First-principles data

r2SCAN predicts that Gd2TeS2 [Immm] has a density of 5.36 g/cm³, an energy above competing phases of 6 meV/atom and a cohesive energy of 5.37 eV/atom.
r²SCAN+U+rVV10 predicts that LiMnF4 [C2/c] has a calculated least direct gap of 3.16 eV.
vdW-DF3-opt2 predicts that Bi2CuS2Cl3 [C2/m] has a volume of 22 Å³ per atom.
LDA predicts that NaFe4S4 [Cmmm] has a density of 4.31 g/cm³ and a states at Fermi level of 0.38 per eV per atom.
PBE predicts that K2ZrSe3 [C2/c] has a volume of 33 Å³ per atom.
r2SCAN gives Cd2B2O5 (cadmium pyroborate) [Pc] a volume of 11 Å³ per atom. When Cd2B2O5 (P1) is measured, the volume is 11.68 Å³/atom (diffraction).
r²SCANh gives Ba2Hf3O8 [Cmmm] a calculated least direct gap of 5.02 eV, a calculated band gap with spin-orbit coupling of 4.79 eV, a density of 8.43 g/cm³ and an energy above competing phases of 60 meV/atom.
r²SCAN+rVV10 gives Ga5As3Te3 [Pmm2] (remark: the crystal is unstable) an energy to give off solid Te of -0.10 eV per Te atom.
BEEF-vdW gives 2H-LiTaS2 [P6_3/mmc] a net magnetic moment of 0.0 μB per atom.
r²SCAN+rVV10 predicts that CsK2Bi [Fm-3m] has a net magnetic moment of 0.0 μB per atom.
r2SCAN gives Na5FeO3 [Ama2] a volume of 15 Å³ per atom.
r2SCAN gives LiLuPtIn [F-43m] a volume of 18 Å³ per atom.
PBE predicts that BaP2N4 [Imm2] has a formation energy of -0.8 eV per atom.
r2SCAN gives Pb2ZnF6 [I4/mmm] a formation energy of -2.6 eV per atom.
r2SCAN gives CeCu2Si2 [I4/mmm] (no spin) a formation energy of -0.6 eV per atom.
PBE predicts that L12 trinickel aluminide has a formation energy of -0.4 eV per atom. Experiment gives Ni3Al (Pm-3m) a formation enthalpy of -36.6 kcal/mol, or -0.397 eV/atom (L1_2).